monoclinic InAl2Ni in P2/m, no. 10 by DFT (PBE) => shortest In–neighbor distance in the first coordination shell 2.605 Å, longest In bond length in the first coordination shell 3.054 Å
cubic CoLa3Br3 in Pm-3m, no. 221 by DFT (PBEsol) => electronic DOS in a window of about ±0.2 eV centered on the Fermi energy 1.028 states/eV per atom
orthorhombic AlIn3P3As in Amm2, no. 38 by DFT (PBEsol) => volume per atom 24.7 Å³ per atom
In2GaAlS6 in P-6m2, at 1.5 GPa by PET-MAD-S 1.6 (machine-learned potential) => volume per atom 20.6 Å³ per atom
trigonal BiCd2AsS6 in P312, no. 149 by PET-MAD-S 1.6 (machine-learned potential) => total energy with respect to the P-31m configuration with 67% unlike-atom pairs -8.737 meV atom⁻¹
tetragonal ZrNbCN in P4/mmm, no. 123 by DFT (PBE) => volume per atom 11.7 Å³ per atom
hexagonal zinc selenide by MACE-MPA-0+D3(BJ) (machine-learned potential) => volume per atom 22.9 Å³ per atom; vs experiment: volume 22.39 Å³/atom (diffraction)
hexagonal Ga6Cr6Lu in P6/mmm, no. 191 by DFT (PBE) => formation enthalpy -0.10 eV per atom